Simulation summary

germanium nitride (Ge3N4) (space group P31c), -2.4% uniaxial strain parallel to [11-20] by DFT (r2SCAN) -> lattice constant a 8.213 Å, lattice constant c 5.971 Å, density 5.302 g/cm³, mean distance to the nearest neighbour 1.825 Å, shortest distance from Ge to its first shell of neighbours 1.818 Å, longest distance from Ge to its first shell of neighbours 1.847 Å [observed: unstrained Ge3N4 (α, P31c): a = 8.202, c = 5.941 Å, density 5.25 g/cm³]
Al4 Pt1 Rh3 (space group Pmmm), at 6 GPa by hybrid DFT (HSE06) -> calculated band gap 0.00 eV
rocksalt aluminum nitride, -1.2% (001) biaxial strain by DFT (r2SCAN) -> volume 8.1 Å³ per atom [observed: unstrained AlN (P63mc): volume 10.43 Å³/atom (diffraction)]
PtIrGe2 (space group Pmc21) by SevenNet-l3i5 (machine-learned potential) (remark: without LO-TO splitting) -> highest zone-center phonon frequency 223 cm⁻¹
Cd3 Hg1 S2 Se2 (space group R3m), +2% (10-10) biaxial strain by hybrid DFT (HSE06) -> volume 27.8 Å³ per atom
Mn2 Pb2 S3 Te1 (space group Pm) by DFT-PBEsol (remark: not the ground state) -> bulk modulus 42 GPa
KNaAsH (space group P3m1) by DFT (r2SCAN) -> mean electron effective mass 0.25 electron masses
Ta2 V4 W3 (space group P-3m1) by BEEF-vdW -> calculated band gap 0.00 eV
Al1 Ca1 Ga2 Zn1 (space group I-4m2), +1.5% (001) biaxial strain by hybrid DFT (HSE06) -> volume 20.0 Å³ per atom
As2 Cs1 Mg4 P1 (space group P4/mmm) by DFT (LDA) (remark: without LO-TO splitting) -> highest zone-center phonon frequency 324 cm⁻¹
Cs1 H2 I1 (space group Pmmn) by DFT (r2SCAN) (remark: doubtful: it includes the strain energy of another functional's geometry) -> formation energy -0.94 eV per atom
F6 Nb1 V1 (space group I4/mmm), +4.5% (001) biaxial strain by WC -> density of states within about 0.4 eV of the Fermi level 0.488 states/eV per atom, largest spin moment on one atom 2.436 μB
cotunnite (lead chloride) (space group Pnma) by DFT-PBEsol -> volume 25.5 Å³ per atom [observed: volume 25.91 Å³/atom (diffraction)]
Mo1 Nb2 Ni3 Ti6 (space group Cmmm) by DFT (LDA) (remark: doubtful: it includes the strain energy of another functional's geometry) -> energy of mixing from Ti2NbNi and Ti2MoNi in the P4/mmm structure 5.875 meV/atom
Mg2Co3Ga (space group R-3m), +2% biaxial strain in the (0001) plane by SevenNet-l3i5 (machine-learned potential) -> lowest optical phonon at the zone centre (negative if imaginary) 96.03 cm⁻¹
YVO4 (space group P4/nbm) by SCAN (remark: doubtful: it includes the strain energy of another functional's geometry) -> formation energy -3.31 eV per atom
In3Ga2As2Sb3 (space group R3m) by DFT-PBEsol -> shear modulus (Hill average) 25.47 GPa, Young's modulus (Hill average) 65.41 GPa, elastic constant C11 87.99 GPa, elastic constant C12 34.05 GPa, elastic constant C13 28.47 GPa, elastic constant C33 96.90 GPa
CsRbLi2HfSe4 (space group P2) by r²SCAN+rVV10+SOC (remark: doubtful: it includes the strain energy of another functional's geometry) -> formation energy -1.52 eV per atom
Ag2 Au1 Ni1 (space group R3m) by DFT (LDA) (remark: doubtful) -> net magnetic moment 0.06 μB per atom
As1 Ga2 In2 P2 Sb1 (space group P2), +1% (100) biaxial strain by DFT-PBEsol -> lowest optical phonon at the zone centre (negative if imaginary) 52.27 cm⁻¹
Al6 Ga3 Hf2 Zr1 (space group Fmmm), at 2 GPa by DFT (LDA) -> calculated band gap 0.00 eV
YHSSe (space group P21/m) by DFT (r2SCAN) -> mean electronic relative permittivity 5.702, long-wavelength refractive index (mean over directions) 2.388
Pd1 Si1 V1 (space group P63/mmc) by TM (remark: doubtful: it includes the strain energy of another functional's geometry) -> formation energy -0.45 eV per atom
cristobalite-like boron phosphate, at 4 GPa by DFT (r2SCAN) -> elastic constant C33 200.8 GPa, elastic constant C44 81.01 GPa, Poisson's ratio (Hill average) 0.161, longitudinal speed of sound in a polycrystal 7.599 km/s, transverse speed of sound in a polycrystal 4.830 km/s, elastic Debye temperature 736.4 K